Crystal; Space group; Case; Method; Computed band-gap energy [eV]; measured
magnesium oxide(001) slab; Fm-3m; 8.5 Å thick film; HSE06@PBE; 5.1; bulk MgO (magnesia, Fm-3m): band gap = 7.8 eV
ordered PbS0.5Se0.5; Pmm2; -; LDA; 0.3; PbS0.5Se0.5 (alloy, Fm-3m): band gap = 0.33 eV (300 K)
zinc-blende indium antimonide(110) slab; -; 13.8 Å thick film; PBE; 0.5; bulk InSb (ZnS type, F-43m): band gap = 0.17 eV (298 K)
ordered SrSe0.5S0.5; P4/mmm; -; PBE; 2.3; -
cubic diamond (carbon); -; (111) surface, 12.3 Å layer with hydrogen surface passivation; rSCAN; 3.1; bulk C (diamond, Fd-3m): band gap = 5.5 eV
CdHgTe2; P3m1; (11-20) surface, 9.2 Å film; HSE06+D3(BJ); 1.9; -
LaNiZn(10-10) slab; P-62m; 18.9 Å thick film; PBE; 0.0; -
2H-Si0.5Ge0.5(10-10) slab; -; 10.3 Å layer with hydrogen surface passivation; PBE0@PBE; 2.1; Si0.5Ge0.5 (alloy, amorphous): optical gap = 1.43 eV (film, hydrogenated a-Si,Ge:H, about 50 at.% Ge, magnetron sputtered, Tauc plot)
GeSi5(100) slab; Imm2; 5.8 Å layer with hydrogen surface passivation; HSE06; 2.2; -
ZnHfO3; R3c; -; HSE06@PBE; 5.1; -
tantalum pentoxide(010) slab; Pmmn; 19.5 Å thick film; PBE0@PBE; 3.5; bulk Ta2O5 (Amm2): band gap = 4.0 eV (powder, diffuse reflectance)
BeZnSTe(11-20) slab; R3m; 3.9 Å thick film; PBE+D3(BJ); 3.3; -
hexagonal close-packed lutetium(0001) slab; -; 10.7 Å thick film; r2SCAN+D3(BJ); 0.0; bulk Lu (P63/mmc): band gap = 0 eV (a metal, no gap)
Ca3Pb; Pm-3m; -; PBEsol; 0.0; -
lithium bifluoride; R-3m; -; HSE06@PBE; 10.5; -
PdPtTe4O10; P-1; 2D form, 1 layer thick; HSE06; 1.6; -